Calculated properties

With MACE-MPA-0 (machine-learned potential), we obtain for ZnSiN2 (#156) a bulk modulus B of 165 GPa.
With HSE06@PBE, we obtain for Cd6Te3SSe2 (Cm) a calculated energy gap of 1.16 eV.
With HSEsol, we obtain for a two-dimensional structure of ordered Hf0.75Zr0.25SeTe0.75S0.25 (remark: doubtful: the gap is so narrow that the bands may be crossed or inverted) a calculated energy gap of 0.10 eV.
With HSE06, we obtain for an As_S center in a sheet of WS2 (x_As = 7.14%) (remark: doubtful) an electron work function of 6.07 eV.
Calculations on a Vac_N^0 center (next to 3 Ga and 3 Sc) in ordered Sc0.5Ga0.5N (#74) (32-atom supercell, referenced to the pure elements) with r2SCAN yield a defect formation energy of 2.80 eV.
Calculations on an Al_Cd center (next to 1 S and 3 Se) in ordered Cd0.5Zn0.5S0.5Se0.5 (#156) (1/8 substitution) with PBE yield a unit-cell parameter a of 4.087 Å, a cell length c of 13.58 Å, a mean dopant-site bond length (CN = 4) of 2.403 Å and a change in cell volume per atom of -0.450 %.
Calculations on a (11-20)-oriented surface of HgCd2S2Se (#156) (film thickness 6.4 Å) with HSE06@PBE yield an IP of 6.34 eV.
With PBEsol, we obtain for GaAl2N3 (Cm) a calculated largest E_g near the Fermi energy of 3.270 eV and a calculated E_LUMO − E_HOMO of 3.270 eV. In the lab, GaAl2N3 (alloy, P63mc) shows a band gap of 4.87 eV (film, optical transmittance and reflectance).
Calculations on Ga3In2AlN6 (#12) with r2SCAN+D3(BJ) yield a volume of 10.2 Å^3/atom.
Calculations on ordered NiAs0.5Sb0.5 (#187) with PBE yield a DOS within ~0.2 eV of E_F of 0.515 states/eV per atom and an average Fermi velocity of 5.873 10⁵ m/s.
Calculations on a (110)-oriented surface of TiCo (#221) (film thickness 8.3 Å) with LDA (remark: doubtful) yield an electron work function of 4.22 eV.
Calculations on Sc2Ti2O7 (C2/m) with RPBE (remark: doubtful: it includes the strain energy of another functional's geometry) yield a ΔH_f of -3.12 eV atom⁻¹.
Calculations on TiV3Co3PdSi4 (Pm) with PBEsol yield a ΔH_f of -0.69 eV atom⁻¹.
Calculations on a slab cut parallel to the (10-10) plane of Nb2C (about 8 Å thick, with vanadium in place of the outermost niobium) with PBE (remark: doubtful) yield an electron work function of 3.44 eV.
Calculations on a (100)-oriented surface of ordered AlP0.5As0.5 (#31) (film thickness 3.9 Å) with rSCAN yield an electron affinity of 3.77 eV.
Calculations on an In_Cd center in B2 CdSr (x_In = 25%) with RPBE yield a DOS within ~0.4 eV of E_F of 0.636 states/eV per atom.
With r2SCAN+D3(BJ), we obtain for As substituting for S (site 1 of 4) in W3MoS8 (Pmm2) (1 in 16) a ΔE_sub of 2.19 eV.
Calculations on a (010)-oriented surface of brookite TiO2 (film thickness 4.6 Å) with r2SCAN (remark: doubtful: it includes the strain energy of another functional's geometry) yield a surface energy per unit area of 0.98 J/m². In experiments on TiO2 (brookite, Pbca), the mean surface energy is 1 J/m² (calorimetry).
With revPBE, we obtain for AlCu2Ag2 (#160) a DOS within ~0.4 eV of E_F of 0.282 states/eV per atom.
Calculations on a (111)-oriented surface of vacancy-ordered double perovskite SnCs2Cl6 (#225) (film thickness 18.6 Å) with LDA yield an IP of 6.84 eV.
Calculations on a Vac_W^0 center (next to 6 Te) in WSTe (#187) (supercell size: 36 atoms) with PBE+rVV10L (remark: doubtful) yield a cell spin magnetic moment of 0.370 μB and a largest atomic spin magnetic moment of 0.036 μB.
Calculations on a (100)-oriented surface of Cs2Se3 (#36) (film thickness 4.1 Å) with PBEsol (remark: doubtful: it includes the strain energy of another functional's geometry) yield a surface energy per unit area of 0.22 J/m².
Calculations on an Al_C center in FeCSe3 (#167) (1/6 substitution) with PBEsol yield a unit-cell parameter a of 5.793 Å, a cell length c of 16.83 Å, a mean dopant-site bond length (CN = 3) of 2.424 Å and a change in cell volume per atom of 1.694 %.
With r2SCAN, we obtain for an In_Sc^0 center (site 3 of 3) in InSc5N6 (#164) (supercell size: 36 atoms) an average outward breathing displacement of the defect's nearest neighbours of 0.063 Å and a largest displacement of a host atom of 0.063 Å.
Calculations on a sheet of GaS (P-6m2) (4 layers) with SevenNet-0+D3(BJ) (machine-learned potential) yield a cleaving energy of 0.30 J/m².
With PET-OMAD-S+D3(BJ) (machine-learned potential), we obtain for a (010)-oriented surface of ordered GaP0.25As0.75 (#8) (film thickness 10.1 Å) a surface energy per unit area of 0.99 J/m².
Calculations on the (10-10) surface of wurtzite InN (P63mc) (9.3 Å film) with PBE yield an electron affinity of 4.78 eV. In experiments on InN (P63mc), the electron affinity is 5.8 eV (approximate).
With PBEsol, we obtain for cubic perovskite MgKF3 a calculated energy gap of 7.12 eV.
Calculations on ordered Mg0.5Zn0.5O (#123) with PW91 yield a calculated energy gap of 1.53 eV. In the lab, Mg0.5Zn0.5O (alloy) shows a band gap of 4.5 eV (film).
With PBEsol, we obtain for a Cd_Zn center in cubic ZnRbF3 (1/8 substitution) a ΔE_sub of 0.66 eV.
Calculations on SnSi2C3 (#44) with PBE (remark: doubtful) yield an average high-frequency dielectric constant of 8.086 and a n_∞ (orientational average) of 2.844.
With PBE, we obtain for a S_N center in rock-salt HfN (x_S = 3.7%) a unit-cell parameter a of 4.573 Å, a mean dopant-site bond length (CN = 6) of 2.449 Å and a change in cell volume per atom of 1.707 %.